rock-salt GaAs (Fm-3m, No. 225) by DFT-PBEsol -> bulk modulus 83 GPa; vs experimental value: GaAs (F-43m): bulk modulus = 76 GPa (polycrystal, 298 K)
Ga7PAs4Sb2 (R3m), on the lattice of In7PAs4Sb2 by DFT-r2SCAN -> bulk modulus 19 GPa
Fe2 O4 Zn1 (Imma, No. 74) by SevenNet-l3i5 (machine-learned potential) -> bulk modulus 138 GPa; vs experimental value: Fe2 O4 Zn1 (normal spinel, Fd-3m): bulk modulus = 166 GPa (powder)
Ge2 In4 La3 (C2/m, No. 12) by DFT-r2SCAN -> bulk modulus 57 GPa
CrB-type YSi by DFT-PBEsol -> bulk modulus 96 GPa
Ga6 Mg1 Sc1 (P4/mmm, No. 123) by PET-OMat-S (machine-learned potential) -> bulk modulus 57 GPa
Sc5AgS8 (F-43m) by DFT-PBEsol -> bulk modulus 78 GPa
ScNi2Zn (P4/mmm) by DFT-r2SCAN -> bulk modulus 135 GPa